{"compound": "tetrapotassium hexaniobate", "space_group": "Pna21", "system": "single point on the r2SCAN geometry", "method": "HSE06 with spin-orbit coupling", "calculated least direct gap [eV]": 4.32, "experimental value": "band gap 3.3 eV"}
{"compound": "tetragonal potassium superoxide", "method": "r²SCAN0", "calculated least direct gap [eV]": 3.87}
{"compound": "Ba2YInTe5", "space_group": "Cmc21", "system": "r2SCAN+rVV10 optimized structure", "method": "HISS", "calculated least direct gap [eV]": 1.66, "experimental value": "band gap 1.36 eV (powder, diffuse reflectance)"}
{"compound": "orthorhombic barium bromide", "space_group": "Pnma", "system": "r2SCAN+rVV10 optimized structure", "method": "G0W0@PBE", "calculated least direct gap [eV]": 6.54}
{"compound": "cubic iron disulfide", "method": "PBEsol", "calculated least direct gap [eV]": 0.31}
{"compound": "NaBaP3O9", "space_group": "P212121", "system": "single point on the r2SCAN geometry", "method": "G0W0@HSE06", "calculated least direct gap [eV]": 9.69}
{"compound": "lanthanum dititanate", "space_group": "P21", "system": "single point on the r2SCAN geometry", "method": "an optimally tuned hybrid with spin-orbit coupling", "calculated least direct gap [eV]": 4.81, "experimental value": "band gap 3.8 eV (monoclinic perovskite)"}
{"compound": "inverse spinel NiFe2O4", "space_group": "Imma", "system": "on the r2SCAN+U structure", "method": "G0W0@HSE06", "calculated least direct gap [eV]": 3.45}
{"compound": "perovskite barium zirconium sulfide", "method": "LDA", "calculated least direct gap [eV]": 0.85, "experimental value": "band gap 1.85 eV (distorted perovskite, ceramic, optical measurement)"}
{"compound": "RbBiGeS4", "space_group": "P21/c", "method": "r²SCANh", "calculated least direct gap [eV]": 2.99}
{"compound": "barium nickel tantalate", "space_group": "P-3m1", "method": "revPBE+D3", "calculated least direct gap [eV]": 1.78}
{"compound": "iron phosphorus trisulfide", "space_group": "C2/m", "method": "revTPSS", "remark": "it relaxed far from the starting structure", "calculated least direct gap [eV]": 0.83}